First-principles data

AlGa3Se6 in P1 (on the lattice of AlGa3S6) was studied in DFT-PBEsol, where its lowest optical phonon frequency at Γ (imaginary shown as negative) equals 47.59 cm^-1.

ZnTe (-1.5% biaxial strain parallel to (001)) was studied in DD-RSH-CAM, where its calculated band gap equals 2.6 eV. As measured, unstrained ZnTe (cubic, F-43m) has a band gap of 2.26 eV (300 K).

Within DFT-r2SCAN, 2H-GaSb is found to have a unit-cell edge length a of 4.321 angstrom, a lattice constant c of 7.130 angstrom, a mass density of 5.517 g/cc, an average nearest-neighbor distance of 2.652 angstrom and an average distance d_avg from Sb to the 4 nearest atoms of 2.655 angstrom. In experiments on GaSb (sphalerite, F-43m), the density is 5.619 g/cm³.

WP4 in #12 was studied in HISS, where its calculated band gap equals 0.0 eV.

SrZn2P2 in P-3m1 (at 12 GPa) was studied in DFT-PBEsol, where its hole effective mass (harmonic mean over directions) equals 0.209 m0.

Within DFT-r2SCAN, Ti2GaN in #166 (under +2.25% shear between [1-100] and [0001]) is found to have a lowest optical phonon frequency at Γ (imaginary shown as negative) of 126.4 cm^-1.

Within MACE-MPA-0 (machine-learned potential), MgZn2O3 in #71 is found to have a formation energy per atom of -1.6 eV per atom.

HfTa2C2 in #71 was studied in DFT-r2SCAN, where its density of states within about 0.2 eV of the Fermi energy equals 0.285 states/eV per atom.

Within r²SCAN0, AgAuZnGeTe4 in #82 is found to have a calculated band gap of 1.4 eV.

CaSO4 in I41/amd was studied in DFT-PBEsol, where its cell volume per atom equals 12 Å³/atom. Experiment gives CaSO4 (Cmcm) a volume of 12.72 Å³/atom (diffraction).

Within optB88-vdW, TiMnAlGa in #139 is found to have a density of states within about 0.4 eV of the Fermi energy of 0.702 states/eV per atom, a spin polarisation in the vicinity of the Fermi level of -11.18 % and a largest single-site spin moment (m_max) of 2.260 μ_B.

Nb2CuCS2 in #156 (at 5 GPa) was studied in SevenNet-0 (machine-learned potential) (remark: without LO-TO splitting), where its highest phonon wavenumber at q = 0 (without LO–TO splitting) equals 449 cm^-1.

Li3Sr3P2Sb in P-62m was studied in PET-OMAD-S (machine-learned potential) (remark: without LO-TO splitting), where its highest phonon wavenumber at q = 0 (without LO–TO splitting) equals 348 cm^-1.

Fe6CoNi3 in #38 was studied in EAM (force field) (remark: doubtful: the cell and its end members may not have kept one structure), where its ΔE_mix vs. Fmmm Fe3Co2 and Fmmm Fe3Ni2 equals 13.82 meV/atom.

Within DFT-PBEsol, ScTiW4 in #216 (remark: without LO-TO splitting) is found to have a highest phonon wavenumber at q = 0 (without LO–TO splitting) of 277 cm^-1.

Within DFT-r2SCAN, CaYTiPt2 in I-4m2 is found to have a phonon-limited basal-plane resistivity at 300 K of 59.71 micro-ohm cm, a c-axis ρe-ph at 300 K of 53.29 micro-ohm cm, an electron-phonon coupling parameter of 0.388 and an electron mean free path at 300 K of 3.667 nm.

Within DFT-HSE06, MgZnSSe in #25 is found to have a calculated band gap of 3.2 eV.

GdGaO3 in #161 was studied in TASK, where its hole effective mass (harmonic mean over directions) equals 1.875 m0 and its largest single-site spin moment (m_max) equals 6.756 μ_B.

Within PET-MAD-S 1.6 (machine-learned potential), ZrTiSi in P-62m is found to have a Hill-averaged shear modulus GH of 68.93 GPa, an E_VRH of 172.7 GPa, a single-crystal elastic constant C11 of 206.9 GPa, a single-crystal elastic constant C12 of 67.22 GPa, a single-crystal elastic constant C13 of 85.59 GPa and a single-crystal elastic constant C33 of 160.5 GPa.

Al7As4Sb3 in R3m was studied in DFT-PBEsol, where its transverse elastic wave velocity in the polycrystal equals 2.917 km/s and its Debye temperature (elastic) equals 328.4 K.

rutile GeO2 (+0.8% uniaxial strain parallel to [001]) was studied in LDA (VWN), where its calculated band gap equals 1.5 eV. Experiment gives unstrained GeO2 (rutile, P42/mnm) a band gap of 4.68 eV.

Pd3Se2 in #155 was studied in DFT-HSE06, where its density of states within about 0.4 eV of the Fermi energy equals 0.289 states/eV per atom and its largest normal-mode wavenumber at the simulation cell's Brillouin-zone center equals 219.5 cm^-1.

Within DFT-HSE06, YInAl2N4 in #82 is found to have a B0 of 164 GPa.

Within DFT-r2SCAN, Rh5Sn in R32 is found to have a calculated band gap of 0.0 eV.

Within DFT-r2SCAN, Mg3PCl3 in #6 (remark: without LO-TO splitting) is found to have a highest phonon wavenumber at q = 0 (without LO–TO splitting) of 439 cm^-1.

Within DFT-HSE06, NaAlPH in #186 is found to have a calculated band gap of 3.2 eV.

TaCo2Al in #225 (-0.75% uniaxial strain parallel to [110]) was studied in DFT-PBEsol, where its density of states within about 0.2 eV of the Fermi energy equals 0.445 states/eV per atom, its mean Fermi velocity ⟨vF⟩ equals 2.889 10⁵ m/s, its spin polarisation in the vicinity of the Fermi level equals 15.48 %, its largest single-site spin moment (m_max) equals 0.990 μ_B, its strain-induced change in total energy equals 0.689 meV/atom and its uniaxial tensile stress (negative in compression) equals -2.177 GPa. In experiments on unstrained TaCo2Al (Fm-3m), the ordered moment is 0.75 μB (for Co).

La2Pd2Ge in #71 was studied in OFR2, where its calculated band gap equals 0.0 eV.

Within DFT-PBEsol, CaCd2ZnSe4 in R3m is found to have a lowest optical phonon frequency at Γ (imaginary shown as negative) of 14.91 cm^-1.

CdZnS2 in Pmn21 (on the lattice of HgZnS2) was studied in DFT-PBEsol, where its calculated direct band gap equals 1.342 eV.

Within vdW-DF, Ti5Mo4Al in #123 (remark: doubtful: it includes the strain energy of another functional's geometry) is found to have a formation energy per atom of -0.2 eV per atom.

Within DFT-r2SCAN, ZrPtGe in #216 (-3% biaxial strain parallel to (001)) is found to have a strain-induced change in total energy of 24.28 meV/atom and an avg. in-plane stress (+ = tension) of -6.648 GPa.